Simulation summary

Compound  Symmetry  observed  Functional  Cell volume per atom [Å3/atom]
potassium metaperiodate  I4_1/a  volume 17.49 Å³/atom (diffraction)  r2SCAN+D4  17